First-principles data

With PBEsol, we obtain for UCo₄In (F4̄3m) a D(E) averaged from about 0.2 eV below to about 0.2 eV above E_F of 1.313 states/eV per atom and a degree of spin polarisation around E_F of -37.35 %.
With r²SCAN, we obtain for fcc Co a D(E) averaged from about 0.2 eV below to about 0.2 eV above E_F of 0.683 states/eV per atom, an average band velocity magnitude at E_F of 5.390 10⁵ m/s, a degree of spin polarisation around E_F of -65.35 % and a maximum local spin moment of 1.988 μ_B. When Co (cubic close-packed (fcc), nanocrystalline, Fm-3m) is measured, the ordered moment is 1.8 μB (film, 21.6 nm, for Co, 300 K, SQUID magnetometry).
Calculations on TiTaNiGa₅ (P4/mmm) (on the lattice of TiTaNiAl5) with vdW-DF yield a D(E) averaged from about 0.2 eV below to about 0.2 eV above E_F of 0.788 states/eV per atom, a degree of spin polarisation around E_F of -3.20 % and a maximum local spin moment of 0.265 μ_B.
With r²SCAN, we obtain for Mg₂Sc₂Nb (I4/mmm) a D(E) averaged from about 0.2 eV below to about 0.2 eV above E_F of 0.879 states/eV per atom.
Calculations on RuRh₄Si₅ (Cmmm) with r²SCAN yield a D(E) averaged from about 0.2 eV below to about 0.2 eV above E_F of 0.574 states/eV per atom.
With PBEsol, we obtain for BaIrIn₂ (Cmcm) (+0.5% biaxial strain in the (001) plane) a D(E) averaged from about 0.2 eV below to about 0.2 eV above E_F of 0.495 states/eV per atom, a strain energy per atom of 0.108 meV atom⁻¹ and a mean biaxial stress (tension positive) of 0.229 GPa.
Calculations on Ir₄BSi (C2/m) with r²SCAN yield a D(E) averaged from about 0.2 eV below to about 0.2 eV above E_F of 0.540 states/eV per atom.
With BEEF-vdW, we obtain for Ti6Zn2C (Fm-3m) a D(E) averaged from about 0.2 eV below to about 0.2 eV above E_F of 1.457 states/eV per atom.
Calculations on ScIr₂Cd (Fm3̄m) with PBEsol yield a D(E) averaged from about 0.2 eV below to about 0.2 eV above E_F of 0.532 states/eV per atom, an average band velocity magnitude at E_F of 5.959 10⁵ m/s, a modulus of rigidity (Hill average) of 64.24 GPa, a polycrystalline Young's modulus (Hill) of 173.0 GPa, a single-crystal elastic constant C11 of 226.9 GPa and a single-crystal elastic constant C12 of 168.8 GPa.
Calculations on TaPd₇ (I4/mmm) (+3% biaxial strain in the (110) plane, other dimensions held) with r²SCAN yield a D(E) averaged from about 0.2 eV below to about 0.2 eV above E_F of 0.427 states/eV per atom and a mean biaxial stress (tension positive) of 11.25 GPa.
With r²SCAN, we obtain for PdCo₂B (Cmcm) a D(E) averaged from about 0.2 eV below to about 0.2 eV above E_F of 0.608 states/eV per atom, a degree of spin polarisation around E_F of -45.74 % and a maximum local spin moment of 1.573 μ_B.
Calculations on EuPd5 (P6/mmm) (-0.5% biaxial strain in the (0001) plane) with PBEsol yield a D(E) averaged from about 0.2 eV below to about 0.2 eV above E_F of 2.632 states/eV per atom, a degree of spin polarisation around E_F of 66.84 %, a maximum local spin moment of 6.400 μ_B, a strain energy per atom of 0.748 meV atom⁻¹ and a mean biaxial stress (tension positive) of -1.187 GPa.
Calculations on W2RuB2 (P4/mbm) with LDA yield a D(E) averaged from about 0.2 eV below to about 0.2 eV above E_F of 0.629 states/eV per atom.
With HSE06, we obtain for cubic Pt₃Al (+2% biaxial strain in the (111) plane, other dimensions held) a D(E) averaged from about 0.2 eV below to about 0.2 eV above E_F of 0.518 states/eV per atom and an average band velocity magnitude at E_F of 5.294 10⁵ m/s.
With BEEF-vdW, we obtain for InGa₂ (I4/mmm) (+3% biaxial strain in the (001) plane) a D(E) averaged from about 0.2 eV below to about 0.2 eV above E_F of 0.450 states/eV per atom and an average band velocity magnitude at E_F of 12.32 10⁵ m/s.
With LDA (VWN), we obtain for TiMnCo2 (P4/mmm) a D(E) averaged from about 0.2 eV below to about 0.2 eV above E_F of 0.662 states/eV per atom, an average band velocity magnitude at E_F of 2.724 10⁵ m/s, a degree of spin polarisation around E_F of -10.43 % and a maximum local spin moment of 2.870 μ_B.